Computed values

WC predicts that bcc tantalum metal has a volume of 18 Å³ per atom. In the lab, it shows a volume of 18.06 Å³/atom (diffraction).

PBEsol predicts that monoclinic ordered Ge1.5Si1.5N4 in Pm (+0.75% biaxial strain in the (001) plane) has a harmonic average of the effective mass of holes over crystal directions of 1.211 m_0, a total energy per atom referenced to zero strain of 1.527 meV per atom and a mean in-plane stress σ_∥ (positive = tensile) of 2.951 GPa.

SevenNet-l3i5 (machine-learned potential) gives monoclinic WNbMo2 in P2/m a bulk modulus B of 245 GPa.

PBE gives rocksalt germanium monoselenide a modulus of rigidity (Hill average) of 44.13 GPa, a polycrystalline Young's modulus (Hill) of 106.0 GPa, an elastic stiffness c11 of 161.2 GPa, an elastic stiffness c12 of 8.04 GPa and an elastic stiffness c44 of 30.00 GPa.

MACE-MPA-0 (machine-learned potential) predicts that Al4P2BiSb in Pmm2 (+1.2% uniaxial strain along [010]) has a lowest optical phonon frequency at Γ (imaginary shown as negative) of 56.26 cm^-1.

PBEsol gives SnS in Pnma (-1.6% biaxial strain in the (010) plane) a unit-cell parameter a of 10.96 angstrom, a b lattice parameter of 4.030 angstrom, a cell parameter along the c axis of 4.161 angstrom, a density ρ of 5.449 g/cm³, a mean nearest-neighbour (NN) spacing of 2.613 angstrom and a minimum distance from Sn to its nearest neighbors of 2.613 angstrom. In the lab, SnS (orthorhombic, Pnma) shows a = 4.329 Å (a, setting, XRD, on the paper's own axes). In the lab, unstrained SnS (herzenbergite, Pnma) shows a density of 5.2 g/cm³ (from X-ray cell).

PET-OMAD-S (machine-learned potential) predicts that VWSi4 in Cmmm (-0.5% uniaxial strain along [100]) has a total energy per atom referenced to zero strain of 0.402 meV per atom and a uniaxial stress (tension positive) of -1.993 GPa.

PET-OMat-S (machine-learned potential) gives hexagonal stannic oxide in P6222 a volume of 23 Å³ per atom. In the lab, SnO2 (P42/mnm) shows a volume of 11.92 Å³/atom (diffraction).

PBE predicts that orthorhombic Pt5Ni3 in Cmm2 has a magnetization M of 0.5 Bohr magnetons per atom.

LDA gives trigonal SnWTe4 in P3m1 (remark: doubtful: it includes the strain energy of another functional's geometry) a ΔH_f of 0.1 eV/atom.

PBEsol gives trigonal ordered W0.5Mo0.5N in P3m1 (P3m1 order with 6% unlike pairs) a ΔH_f of -0.5 eV/atom.

GLLB-SC gives hexagonal B2NP in P-6m2 a harmonic average of the effective mass of holes over crystal directions of 0.118 m_0.